DFT results

PbBiGaTe₄ in I4̄m2 / PET-MAD-S 1.6 (machine-learned potential) / formation energy -0.15 eV per atom
half-Heusler TiPtGe in F4̄3m / GW (G0W0 from PBE) / theoretical bandgap energy 1.23 eV
SrBaZr₂O₆ in Pmm2 / PBEsol / CBM effective mass 0.57 m0
Li2Cd2NP in R3m / PBEsol / formation energy -0.18 eV per atom
wurtzite ZnSe in P63mc, -1.2% biaxial strain in the (10-10) plane / PBE / mean atomic volume 23.3 A^3/atom; vs experiment: unstrained ZnSe (P63mc): volume 22.39 Å³/atom (diffraction)
HfTaSi₂ in Cmmm / PBE / formation energy -0.33 eV per atom
SrCaZrTiO₆ in P4̄2c / r²SCAN+D3(BJ)-ATM (remark: doubtful) / CBM effective mass 1.26 m0
HfSiO₄ (hafnium silicate) in P3̄m1 / PBE / direction-averaged hole mass mh (harmonic mean) 1.387 m0
Ce₂LaO₃ in P3̄m1 / SevenNet-0 (machine-learned potential) / formation energy -2.90 eV per atom
Ag₆Ni₆MnO₁₄ in R3̄ / r2SCAN / net magnetization 0.33 μB/atom
In8Se7S in P3m1 / PET-MAD-S 1.6+D3(BJ) (machine-learned potential) / formation energy -0.68 eV per atom
HfZrTi2O8 in C222, +1.6% uniaxial strain along [001] / PBEsol / total energy per atom referenced to zero strain 1.337 meV atom⁻¹ / uniaxial normal stress (compression negative) 2.250 GPa
Pr₃CoGe₃ in C2/m / PBE / formation energy -0.70 eV per atom
layered LiCoO2 in R-3m / r2SCAN / lowest zone-centre optic mode frequency (negative when imaginary) 248.1 cm-1 / average electronic part of the relative permittivity 6.034 / directionally averaged long-wavelength refractive index 2.457
Mg₂ZnO₃ in P6̄m2, +1% biaxial strain in (0001), no Poisson relaxation / r2SCAN / average distance from each atom to its closest neighbor 2.027 angstrom / shortest Mg–neighbor distance in the first coordination shell 2.027 angstrom / d_max from Mg to its first coordination shell 2.128 angstrom
AuBr (gold(I) bromide) in P4₂/ncm, +2.4% biaxial strain in (001), no Poisson relaxation / LDA / CBM effective mass 0.72 m0
Li₂MnV₃O₈ in P6₃mc / r2SCAN / maximum spin magnetic moment on a single atom 4.162 μB
HfPtS₂Se₂ in Pm, shear strain of +1.5% between the [010] and [100] directions / GW (G0W0 from PBE) / theoretical Eg (direct) 1.397 eV
RbAlO₂ (rubidium aluminate) in Pna2₁, (001) plane strained biaxially by -3% / HSE06@PBE / theoretical bandgap energy 5.60 eV
RuMo in Pm3̄m / r2SCAN (remark: doubtful: it includes the strain energy of another functional's geometry) / formation energy 0.32 eV per atom
RhCo₃Si₄ in R3 / PBE / theoretical bandgap energy 0.00 eV
Pb3HfZr2O9 in Cmmm / PBE (remark: doubtful) / CBM effective mass 0.29 m0
Cd₄SSe₂Te in Pm, (001) plane strained biaxially by +1% / PBEsol / mean atomic volume 29.0 A^3/atom
cubic perovskite lead zirconate, optimized from Pm-3m input geometry / LDA (remark: doubtful: it includes the strain energy of another functional's geometry) / ΔE relative to P4mm 42.39 meV atom⁻¹
In2GaP3 in Imm2, -1.6% uniaxial strain along [001] / PBEsol / theoretical Eg (direct) 0.865 eV
Zr3Mo2N5 in R-3m, -0.5% biaxial strain in the (0001) plane / optB88-vdW / density of states N(E) averaged over approximately EF ± 0.2 eV 0.479 states/eV per atom
Sr₂NbSnO₆ in P4/mmm / PBE / density of states N(E) averaged over approximately EF ± 0.2 eV 0.218 states/eV per atom
Rb2PbCl6 in Fm-3m / r2SCAN / mean atomic volume 30.0 A^3/atom; vs experiment: volume 29.63 Å³/atom (diffraction)
cubic potassium tantalate, -3% biaxial strain in (001), no Poisson relaxation / PET-OMat-S (machine-learned potential) / total energy per atom referenced to zero strain 39.49 meV atom⁻¹ / ⟨σ∥⟩ (tension positive) -17.59 GPa
RbLiNb₂O₆ in R32 / PBEsol / formation energy -2.53 eV per atom
Ga₂SeS in P6̄m2, P6̄m2 ordering, 0% unlike pairs / PBE+D4 (remark: doubtful: it includes the strain energy of another functional's geometry) / formation energy -0.62 eV per atom
RbYCrO₄ in P4/nmm / r2SCAN / maximum spin magnetic moment on a single atom 1.980 μB